compound, symmetry, method, result, measured
hexagonal Os3Zr3SiP2 (10-11), No. 189, DFT (r2SCAN), γ_surf 2.23 J m⁻², -
Be2B2O5, C2/c, DFT (r2SCAN), density 2.34 g/cm3; E_hull (compound itself excluded from the hull) 66 meV/atom; E_coh 6.50 eV/atom, -
trigonal Er2O2Se, No. 164, DFT (r2SCAN), volume 16.6 A^3/atom, volume 16.79 Å³/atom (diffraction)
tetragonal AlCsTe2, No. 122, r2SCAN+rVV10, computed band gap 2.67 eV, -